Simulation summary

* AgSi<sub>2</sub>As<sub>3</sub> (space group Cc, #9): PET-MAD-S 1.6 (machine-learned potential) volume per atom 22 A^3/atom
* ordered W<sub>0.5</sub>Mo<sub>0.5</sub>S<sub>1.5</sub>Se<sub>0.5</sub> (space group Cm, #8), V<sub>Mo</sub> (q = 0) defect, vs. pure elements, 36 atoms/cell: LDA (remark: doubtful: it includes the strain energy of another functional's geometry) formation energy 6.7 eV
* NbTe4 (space group C2/c), Ca substituting for Nb, 1 in 6: PBEsol (remark: doubtful) energy of substitution -0.4 eV
* (100) CaScSe<sub>2</sub> surface (space group P4/nmm, #129), slab thickness = 4.0 Å: r2SCAN+rVV10 work function φ 2.6 eV
* Sn3Ge5Si4 (space group Cm), Al substituting for Ge (site 5 of 5), 1 in 15: HSE06 (remark: doubtful) energy of substitution 0.4 eV
* Y3Sc3In2N8 (space group P2/m): PBEsol Voigt–Reuss–Hill shear modulus 114.4 GPa, polycrystalline Young's modulus (Hill) 284.4 GPa, VRH Poisson's ratio 0.244, polycrystalline P-wave velocity 7.460 km/s, S-wave velocity of the polycrystalline material 4.343 km/s, Θ<sub>D</sub> (elastic) 614.4 K
* scheelite-type yttrium orthovanadate, Li<sub>V</sub> defect, substitution level 1/8: HSE06 computed largest eigenvalue gap in the neighborhood of the Fermi level 2.807 eV, computed energy gap between occupied and unoccupied states 2.807 eV, net magnetic moment of the simulation cell (spin only) 4 μB, largest single-site spin moment (m<sub>max</sub>) 0.802 μB; vs observed: undoped YVO4 (I41/amd): band gap 3.78 eV (optical absorption)
* CaY3, (0001) film, about 11 Å thick ({0001} on the underlying hexagonal axes), with Sr for the outermost Ca: SG4 work function φ 3.1 eV
* Ti3Al7 (space group C2/m), (110) surface, 15.0 Å film: HSE06 (remark: doubtful: it includes the strain energy of another functional's geometry) γ<sub>surf</sub> 1.8 J/m2
* Au2AgZn (space group P4/mmm), (110) surface, 10.4 Å film: BEEF-vdW (remark: doubtful) density of states within about 0.2 eV of the Fermi energy 0.222 states/eV per atom
* ordered Hf<sub>0.5</sub>Ti<sub>3.5</sub>CN (space group Pmm2, #25), V<sub>Ti</sub> (q = 0) defect (site 2 of 5), vs. pure elements, 36 atoms/cell: HSE06 (remark: doubtful: it includes the strain energy of another functional's geometry) formation energy 4.2 eV
* Nb<sub>3</sub>Mo<sub>9</sub>S<sub>6</sub>As<sub>2</sub>Se<sub>16</sub> (space group P31m, #157), near configuration: rVV10 density of states within about 0.4 eV of the Fermi energy 0.414 states/eV per atom, pair interaction energy E<sub>int</sub> (negative values indicate attraction) -0.021 eV
* VMoSi, thin (10-10)-oriented layer, ~12 Å thick, indexed on the ordered crystal's axes, outermost V replaced by Hf: r²SCAN work function φ 4.5 eV
* Mg<sub>2</sub>CuGa<sub>8</sub> (space group Cmmm, #65), Cd<sub>Ga</sub> defect (site 1 of 3), substitution level 1/24: PET-OMAD-S (machine-learned potential) energy of substitution 0.1 eV
* SnGe<sub>5</sub> (space group Pmm2, #25), P<sub>Ge</sub> defect (site 4 of 7), substitution level 1/20: PBEsol energy of substitution 0.4 eV
* ordered Mg<sub>0.25</sub>Cd<sub>0.5</sub>Zn<sub>0.25</sub>Te (space group Pmm2, #25), V<sub>Mg</sub> (q = 0) defect, 32-atom simulation cell: r2SCAN+rVV10 (remark: doubtful: the moment doesn't fit the electron count, so bands are partly filled on this k-mesh) net magnetic moment of the simulation cell (spin only) 0.889 μB, largest single-site spin moment (m<sub>max</sub>) 0.119 μB
* VMo<sub>2</sub>, thin (010)-oriented layer, roughly 11 Å in thickness, a {110} face of the cubic parent, outermost vanadium substituted with niobium: HSE06 density of states within about 0.2 eV of the Fermi energy 0.557 states/eV per atom
* NbMoS<sub>2</sub>Se<sub>2</sub> (space group P-1, #2), Se<sub>S</sub> (q = 0) defect (next to 2 Mo and 1 Nb), vs. pure elements, 24 atoms/cell: r2SCAN+rVV10 formation energy 0.4 eV
* TiBi4 (space group C2/c), (001) surface, 4.5 Å film: r²SCAN density of states within about 0.2 eV of the Fermi energy 0.522 states/eV per atom
* Pd2Al (space group Pnma): r²SCAN density of states within about 0.4 eV of the Fermi energy 0.353 states/eV per atom
* SnMoS<sub>2</sub>Se<sub>2</sub> (space group P1, #1), P<sub>S</sub> defect (site 1 of 4), substitution level 1/12: HSE06 density of states within about 0.4 eV of the Fermi energy 0.197 states/eV per atom
* (110) LaSO surface (space group Cmce, #64), slab thickness = 10.7 Å: HSE06@PBE computed band gap 2.9 eV; vs observed: bulk LaSO (Cmce): band gap 2.56 eV (powder, diffuse reflectance)
* (010) ordered GaP<sub>0.75</sub>Sb<sub>0.25</sub> surface (space group Cm, #8), slab thickness = 4.0 Å: HISS+SOC ionisation energy 6.0 eV
* (0001) iridium surface (space group R-3m, #166), slab thickness = 13.3 Å: HSE06 density of states within about 0.2 eV of the Fermi energy 0.817 states/eV per atom
* K<sub>2</sub>Na<sub>2</sub>OBr<sub>2</sub> (space group I4/mmm, #139): PBEsol (remark: doubtful) m<sub>h</sub>* (harmonic average over directions) 1.430 m_e
* ordered In<sub>0.6</sub>Al<sub>0.2</sub>Ga<sub>0.2</sub>P (space group C222<sub>1</sub>, #20): LDA (remark: doubtful: it includes the strain energy of another functional's geometry) enthalpy of mixing ΔH<sub>mix</sub> from the I-4m2 end members In<sub>3</sub>Ga<sub>2</sub>P<sub>5</sub> and In<sub>3</sub>Al<sub>2</sub>P<sub>5</sub> 0.903 meV/atom
* mercury selenide (space group Pnma, #62): rVV10 computed energy gap between occupied and unoccupied states 0.095 eV
* CaInF6 (space group Fm-3m), (001) surface, 12.9 Å film: PBEsol work function φ 9.6 eV
* Pd<sub>5</sub>Ag<sub>3</sub> (space group Cmmm, #65): r2SCAN+rVV10 volume per atom 15 A^3/atom
* (110) ordered Sr<sub>0.75</sub>Ca<sub>0.25</sub>S surface (space group P4/mmm, #123), slab thickness = 14.7 Å: r2SCAN+D3(BJ)-ATM γ<sub>surf</sub> 0.5 J/m2
* (010) Ag<sub>2</sub>CdSiSeTe<sub>3</sub> surface (space group Cm, #8), slab thickness = 13.1 Å: TASK conduction band minimum below the vacuum level 3.8 eV
* ordered Mo<sub>0.25</sub>W<sub>0.75</sub>SSe (space group Pm, #6): HSE06+D3 average nearest-neighbor distance around W (CN = 6) 2.451 angstrom, average nearest-neighbor distance around Mo (CN = 6) 2.448 angstrom